DFT results

[r2SCAN] CaAu2O6 [P42/mnm]: average volume per atom = 12.4 Å³ per atom
[r2SCAN] bismuth tetroxide [C2/c, No. 15]: average volume per atom = 14.3 Å³ per atom; vs measured: volume 13.98 Å³/atom (diffraction)
[r2SCAN] Zr5Sn3O [P63/mcm, No. 193]: average volume per atom = 19.8 Å³ per atom
[PBEsol] ZrSnO4 [Cmmm, No. 65]: average volume per atom = 12.5 Å³ per atom
[r²SCAN+rVV10] Na3BiSe3 [R3c, No. 161]: average volume per atom = 24.8 Å³ per atom
[HSE06] Cu2InBS4 [I-4, No. 82]: average volume per atom = 17.7 Å³ per atom
[r2SCAN] RaBa4Nb2O9 [I4mm, No. 107]: average volume per atom = 17.0 Å³ per atom
[PBEsol] RuCu2Al4 [R-3m, No. 166]: average volume per atom = 14.1 Å³ per atom